Task: estimate the r2SCAN result for FePdCu (Imm2).
Answer: largest atomic moment 3.25 μB, magnetisation 1.04 T, size of the spin polarisation at Fermi level 46 % and lead of parallel spins over the best other order 100 meV per magnetic atom

Task: estimate the r2SCAN result for PuNi5H6 (P3m1).
Answer: largest atomic moment 4.43 μB, magnetisation 0.81 T, size of the spin polarisation at Fermi level 35 % and lead of parallel spins over the best other order 9 meV per magnetic atom

Q: What does PBE give for CaMnSi (P4/nmm)?
A: The largest atomic moment is 2.92 μB, the magnetisation is 0.00 T, the size of the spin polarisation at Fermi level is 0.0 % and the lead of parallel spins over the best other order is -50 meV per magnetic atom.
In the lab, it shows an ordered moment of 3.27 μB (powder, for Mn, neutron diffraction).

Q: What does r2SCAN give for OsIF5 (C2/m)?
A: The largest atomic moment is 1.30 μB, the magnetisation is 0.00 T and the lead of parallel spins over the best other order is -10 meV per magnetic atom.

Q: What does r2SCAN+U give for Sr3La2Mn2O9 (I4mm) (remark: the magnetic order is undecided)?
A: The largest atomic moment is 3.35 μB, the magnetisation is 0.41 T, the size of the spin polarisation at Fermi level is 100 % and the lead of parallel spins over the best other order is 4 meV per magnetic atom.

Q: What does r2SCAN+rVV10 give for Na3Ni5O10Br2 (Cm)?
A: The largest atomic moment is 0.79 μB, the magnetisation is 0.00 T and the lead of parallel spins over the best other order is -2 meV per magnetic atom.

Task: estimate the r2SCAN+U+rVV10 result for Cs2CoMoCl6 (P2/c).
Answer: largest atomic moment 2.71 μB, magnetisation 0.00 T and lead of parallel spins over the best other order -105 meV per magnetic atom

Task: estimate the r2SCAN+U result for CsCoFeF6 (C2/m).
Answer: largest atomic moment 4.07 μB, magnetisation 0.16 T and lead of parallel spins over the best other order -37 meV per magnetic atom

Task: estimate the r2SCAN+U result for Ca4CoO5 (R-3m) (remark: the magnetic order is undecided).
Answer: largest atomic moment 2.65 μB, magnetisation 0.27 T and lead of parallel spins over the best other order 0.0 meV per magnetic atom

Task: estimate the r2SCAN result for Cr5Mn2Fe (P4/mmm).
Answer: largest atomic moment 3.20 μB, magnetisation 0.68 T and size of the spin polarisation at Fermi level 64 %

Task: estimate the r2SCAN+rVV10 result for Mn3Rh4Bi (Im-3m).
Answer: largest atomic moment 4.04 μB, magnetisation 1.37 T, size of the spin polarisation at Fermi level 17 % and lead of parallel spins over the best other order 20 meV per magnetic atom

Q: What does r2SCAN+U give for manganous oxide (MnO) (I4cm)?
A: The largest atomic moment is 3.95 μB, the magnetisation is 0.00 T and the lead of parallel spins over the best other order is -119 meV per magnetic atom.
When MnO (Fm-3m) is measured, the ordered moment is 4.892 μB (for Mn, bulk).

Q: What does r2SCAN give for chromium(III) vanadate (CrVO4) (Cc)?
A: The largest atomic moment is 2.26 μB, the magnetisation is 0.59 T and the lead of parallel spins over the best other order is 4 meV per magnetic atom.
As measured, CrVO4 (Cmcm) has an ordered moment of 2.1 μB (powder, for Cr, 4.2 K, low-resolution neutron diffraction).

Q: What does r2SCAN give for CoTi2Se4 (C2/m)?
A: The largest atomic moment is 1.84 μB, the magnetisation is 0.00 T, the size of the spin polarisation at Fermi level is 0.0 % and the lead of parallel spins over the best other order is -8 meV per magnetic atom.

Task: estimate the r2SCAN result for SrFeN2 (I-42d).
Answer: largest atomic moment 2.35 μB, magnetisation 0.00 T, size of the spin polarisation at Fermi level 0.0 % and lead of parallel spins over the best other order -386 meV per magnetic atom

Q: What does r2SCAN give for KCuCrF6 (I-4m2)?
A: The largest atomic moment is 2.40 μB and the magnetisation is 0.00 T.

Q: What does PBE give for Li5Cr2As4 (I-4)?
A: The largest atomic moment is 2.60 μB, the magnetisation is 0.28 T, the size of the spin polarisation at Fermi level is 100 % and the lead of parallel spins over the best other order is 96 meV per magnetic atom.

Q: What does r2SCAN+U give for Sr2FeGaO5 (Ima2)?
A: The largest atomic moment is 3.91 μB, the magnetisation is 0.00 T and the lead of parallel spins over the best other order is -197 meV per magnetic atom.

Task: estimate the r2SCAN+U result for KBaCo2O4 (I-4).
Answer: largest atomic moment 2.79 μB, magnetisation 0.10 T and lead of parallel spins over the best other order -117.1 meV per magnetic atom

Task: estimate the r2SCAN result for Gd2NiPt (Fm-3m).
Answer: largest atomic moment 7.09 μB, magnetisation 0.00 T, size of the spin polarisation at Fermi level 0.0 % and lead of parallel spins over the best other order -2 meV per magnetic atom

Task: estimate the r2SCAN result for EuRuGa2 (Cmcm).
Answer: largest atomic moment 6.71 μB, magnetisation 1.02 T, size of the spin polarisation at Fermi level 19 % and lead of parallel spins over the best other order 6.3 meV per magnetic atom

Q: What does r2SCAN give for MnVSe2 (Pnnm)?
A: The largest atomic moment is 4.30 μB, the magnetisation is 0.00 T and the lead of parallel spins over the best other order is -156.7 meV per magnetic atom.

Task: estimate the r2SCAN result for Na2AgZnF6 (P21/c).
Answer: largest atomic moment 0.56 μB, magnetisation 0.00 T and lead of parallel spins over the best other order -3 meV per magnetic atom

Q: What does r2SCAN give for PdRu(SO4)3 (P-1)?
A: The largest atomic moment is 1.38 μB, the magnetisation is 0.00 T and the lead of parallel spins over the best other order is -13 meV per magnetic atom.

Task: estimate the r2SCAN result for Li2CuO2 (Immm).
Answer: largest atomic moment 0.63 μB
In experiments on Li2CuO2 (Immm), the ordered moment is 0.963 μB (orthorhombic Immm, single crystal, for Cu, 2 K, single-crystal neutron diffraction).

Task: estimate the r2SCAN result for LaMn2PdO6 (Immm).
Answer: largest atomic moment 2.89 μB, magnetisation 0.00 T, size of the spin polarisation at Fermi level 0.0 % and lead of parallel spins over the best other order -41 meV per magnetic atom

Q: What does r2SCAN+rVV10 give for Li4CrO2F3 (P2_1/m)?
A: The largest atomic moment is 2.33 μB, the magnetisation is 0.00 T and the lead of parallel spins over the best other order is -49 meV per magnetic atom.

Task: estimate the r2SCAN result for MgMn6In2Ga2Sn2 (P6/mmm).
Answer: largest atomic moment 3.70 μB, magnetisation 0.00 T, size of the spin polarisation at Fermi level 0.0 % and lead of parallel spins over the best other order -34.1 meV per magnetic atom

Q: What does r2SCAN give for KUAsS (P4/nmm)?
A: The largest atomic moment is 1.93 μB, the magnetisation is 0.17 T, the size of the spin polarisation at Fermi level is 100 % and the lead of parallel spins over the best other order is 20 meV per magnetic atom.

Q: What does r2SCAN+U+rVV10 give for Mn2Ge3O8 (P63mc)?
A: The largest atomic moment is 4.17 μB, the magnetisation is 0.00 T and the lead of parallel spins over the best other order is -12 meV per magnetic atom.

Q: What does r2SCAN give for calcium ferrate(IV) (CaFeO3) (Pnma) (remark: the magnetic order is undecided)?
A: The largest atomic moment is 3.46 μB, the magnetisation is 0.00 T, the size of the spin polarisation at Fermi level is 0.0 % and the lead of parallel spins over the best other order is -2 meV per magnetic atom.
Experiment gives it an ordered moment of 3.5 μB (for Fe, the larger of two Fe moments, in a spiral model, at 15 K, by neutron diffraction, on a powder).

Task: estimate the r2SCAN result for BaTcSbF (P4/nmm) (remark: the magnetic order is undecided).
Answer: largest atomic moment 1.06 μB, magnetisation 0.13 T, size of the spin polarisation at Fermi level 12 % and lead of parallel spins over the best other order 0.0 meV per magnetic atom